[r2SCAN+U] MnPaO3 in R-3c: formation energy per atom = -2.99 eV per atom
[r2SCAN meta-GGA] W₂Fe₃Co in P6₃/mmc: volume scaling exponent of the magnetic moment = 1.20, modulus of hydrostatic compression = 230 GPa
[r2SCAN+rVV10] C₁₀H₆Cd₂O₁₀ in C2/c: volume = 9.9 Å³ per atom [experiment: volume 10.29 Å³/atom (293 K, diffraction)]
[r2SCAN meta-GGA] PbCm₂Si₂S₈ in Cc: electron occupation of the 3p subshell per silicon atom = 2.2, electron occupation of the 3p subshell per sulfur atom = 4.6, DOS-weighted average of E − E_VBM over occupied S 3p states = -2.24 eV
[r2SCAN+U] Sr₂Fe₂(PO₄)₃F₂ in P1̄: elastic constant C24 = 6.5 GPa, elastic constant C25 = -3.5 GPa, elastic constant C26 = -4.0 GPa, elastic constant C34 = -1.1 GPa, elastic constant C35 = -3.0 GPa, elastic constant C36 = -0.4 GPa
[r2SCAN meta-GGA] Ti5Rh3 in Im-3m: formation energy per atom = -0.64 eV per atom
[r2SCAN+U] Li₂NiSnO₄ in I4̄m2: magnetization M = 0.00 μ_B/atom
[r2SCAN meta-GGA] NbFeSb half-Heusler: density of states effective mass for electrons = 0.75 m_e, effective conduction band density of states (300 K) = 1.6e+19 cm^-3, energy separation to the next conduction band = 0.51 eV, valence-band hole effective mass = 1.0 m_e, valence-band density-of-states effective mass = 4.1 m_e, effective density of states at the valence band edge at 300 K = 2.1e+20 cm^-3
[HSE06 hybrid DFT] Rb₅PaO₅ in C2/c: computed smallest valence-to-conduction band separation at the same k-point = 3.13 eV, computed E_g (with SOC) = 2.87 eV, computed minimum direct band gap with spin-orbit coupling = 2.90 eV
[r2SCAN+U+rVV10 shifted to the HSE06 gap] Cs2PbNiBr6 in Fm-3m: refractive index extrapolated to infinite wavelength = 2.06, optical dielectric constant = 4.22, refractive index at 589 nm = 2.20, Abbe number V_d = 6.9, direct absorption onset at α = 1 μm⁻¹ = 2.83 eV, computed absorption onset relative to the band gap = 0.13 eV
[r2SCAN+rVV10] Na₃Ce₂TiSe₆ in C2/m: formation energy per atom = -1.73 eV per atom
[r2SCAN+rVV10] C15H18N2O2S in P-1: principal EFG component V_zz at the S site = 21.0 ×10²¹ V/m², quadrupole asymmetry parameter for sulfur = 0.56, abs(C_Q) for S = 35.2 MHz, S NQR frequency ν_NQR (highest line) = 18.5 MHz
[r2SCAN meta-GGA] Ta₂NbGa in P4/mmm: principal EFG component V_zz at the Ta site = -23.6 ×10²¹ V/m², quadrupole asymmetry parameter for tantalum = 0.03, abs(C_Q) for Ta = 1807 MHz, Ta NQR frequency ν_NQR (highest line) = 387 MHz, principal EFG component V_zz at the Nb site = -4.79 ×10²¹ V/m², quadrupole asymmetry parameter for niobium = 0.00
[r2SCAN+U] MnSnWO₆ in P3̄1c: ⟨q_Bader⟩(Mn) = 1.63 e, ⟨q_Bader⟩(Sn) = 2.59 e, ⟨q_Bader⟩(W) = 3.21 e, ⟨q_Bader⟩(O) = -1.24 e
[r2SCAN meta-GGA] Sr₂Pt₃Au₄ in Fmmm: Pt–Pt nearest-neighbor distance = 2.73 angstrom, Au–Au nearest-neighbor distance = 2.75 angstrom, NN Sr–Au separation = 3.20 angstrom
[r2SCAN+rVV10] KBaAg₂Te₄ in I4mm: density of states at the Fermi energy including spin-orbit interaction = 0.18 per eV per atom
[r2SCAN meta-GGA] Ca₃Au₂Pb₃ in P6̄2m: reflection dip wavelength λ_dip = 470 nm, reflectance at the dip = 49 %
[r2SCAN+rVV10] CsPbGaTe3 in Cmcm: NN Ga–Te separation = 2.60 angstrom, NN Pb–Te separation = 3.16 angstrom, NN Cs–Te separation = 3.84 angstrom
[r2SCAN meta-GGA] Ta₅Mo in C2/m: imaginary part of the interband dielectric function at 3 eV = 18, imaginary part of the interband dielectric function at 5 eV = 16
[r2SCAN meta-GGA] Sc₄RhPdCu₂ in R3̄m: formation energy per atom = -0.62 eV per atom
[r2SCAN+rVV10] K₂PdSe₂ in Immm: ratio of bulk modulus to shear modulus = 1.95, v_l = 3.67 km/s, shear-wave speed c_s = 2.02 km/s, mean acoustic wave velocity = 2.25 km/s, Debye temperature = 225 K, minimum lattice contribution to the thermal conductivity = 0.48 W/(m·K)
[r2SCAN meta-GGA] CsCl-type MnHg: free-carrier plasma energy without interband screening = 5.83 eV, energy of the lowest plasmon mode = 11.46 eV, negative of the ratio of the real to the imaginary part of the permittivity at 633 nm = 0.32, solar absorptance of an opaque sample = 37 %, daylight transmittance of a 10 nm film = 39 %, average imaginary part of the interband relative permittivity (800–2500 nm) = 32
[r2SCAN+rVV10] SnGeSe4 in P-42c: effective hole mass parallel to the ab plane = 1.8 m_e, effective mass of holes in the c direction = 0.73 m_e
[r2SCAN meta-GGA] Y₃AgSn₃ in C2/m, 119Sn Mössbauer spectrum: mean isomer shift δ with respect to CaSnO₃ or SnO₂ = 1.82 mm/s